{"compound": "orthorhombic CdIn", "space_group": "Cmmm", "method": "DFT (PBE)", "formation energy from the elements [eV/atom]": 0.0}
{"compound": "monoclinic PdNi", "space_group": "C2/m", "method": "DFT-LDA", "magnetization M [Bohr magnetons per atom]": 0.5}
{"compound": "rhombohedral TlBiSe₂", "space_group": "R-3m", "system": "+1.2% (0001) biaxial strain", "method": "DFT (PBEsol)", "energy relative to the unstrained structure [meV atom⁻¹]": 1.640, "avg. in-plane stress (+ = tension) [GPa]": 0.771}
{"compound": "Ga₂Te₂Se", "system": "two-dimensional crystal", "method": "revPBE", "EA [eV]": 3.9}
{"compound": "hexagonal Mo₃AlC₂", "space_group": "P6₃/mmc", "system": "+1.2% (0001) biaxial strain", "method": "r²SCAN+rVV10", "D(E) averaged from about 0.4 eV below to about 0.4 eV above E_F [states/eV per atom]": 0.705}
{"compound": "tetragonal BaMnPd₂", "space_group": "P4/mmm", "system": "in the BaMnAu₂ lattice", "method": "DFT (PBE)", "D(E) averaged from about 0.2 eV below to about 0.2 eV above E_F [states/eV per atom]": 0.490, "average band velocity magnitude at E_F [10⁵ m/s]": 4.508, "spin polarization P close to the Fermi level [%]": 11.11, "maximum spin magnetic moment on a single atom [Bohr magnetons]": 3.984}
{"compound": "orthorhombic TiV₂NbO₈", "space_group": "Cmmm", "system": "+2.4% (100) biaxial strain", "method": "r2SCAN meta-GGA", "D(E) averaged from about 0.4 eV below to about 0.4 eV above E_F [states/eV per atom]": 0.327, "spin polarization P close to the Fermi level [%]": 99.77, "maximum spin magnetic moment on a single atom [Bohr magnetons]": 1.173, "avg. in-plane stress (+ = tension) [GPa]": 12.86}
{"compound": "cubic TiMoSi", "space_group": "F-43m", "method": "LAK", "average volume per atom [Å³/atom]": 18}
{"compound": "tetragonal Sn₂GaNbO₆", "space_group": "P4/mmm", "method": "DFT (PBEsol)", "average volume per atom [Å³/atom]": 13}
{"compound": "tetragonal AlPO₄", "space_group": "I-4", "system": "uniaxial strain ∥ [110]: +2.4%", "method": "HSE06@PBE", "calculated bandgap energy [eV]": 7.5, "experiment": "unstrained AlPO4 (phase not stated): optical gap = 8.1 eV"}
{"compound": "tetragonal Sr₂ZnN₂", "space_group": "I4/mmm", "system": "+2% (001) biaxial strain", "method": "DFT (PBEsol)", "length of lattice vector a [Å]": 3.893, "c lattice constant [Å]": 12.60, "density ρ [g/cc]": 4.674, "average nearest-neighbor distance ⟨d_NN⟩ [Å]": 2.084, "shortest bond length from Zn to its first coordination sphere [Å]": 1.819, "longest Zn–X distance (X = first-shell neighbor) [Å]": 1.819, "experiment": "unstrained Sr2ZnN2 (I4/mmm): a = 3.857, c = 12.935 Å (diffraction)"}
{"compound": "orthorhombic ZnHf₂O₅", "space_group": "Cmcm", "method": "SevenNet-l3i5 (machine-learned potential)", "polycrystalline shear modulus in the Voigt-Reuss-Hill approximation [GPa]": 53.61, "aggregate Young's modulus Y (VRH) [GPa]": 143.8, "Poisson's ratio ν_H in the Hill approximation": 0.341, "isotropic aggregate V_P [km s⁻¹]": 5.388, "isotropic aggregate V_S [km s⁻¹]": 2.649, "θ_D from the mean sound velocity [K]": 370.6}